## LaSnO in P4/nmm, (001) face
r²SCAN results
remark: on the La side of (001), next to La
barrier to splitting gaseous NH3 in r2SCAN: 0.15 eV
barrier to splitting adsorbed NH3 in r2SCAN: 0.92 eV
transition-state energy for splitting NH3 in r2SCAN: 0.146 eV
energy of NH3's fragments side by side in r2SCAN: -2.02 eV

## Sr3Al2O6 in I4/mmm
an estimate of Ce³⁺'s light (PBEsol ΔSCF and a learned potential's force constants, scaled to measurement) results
estimated energy of Ce³⁺'s 5d-4f emission: 1.63 eV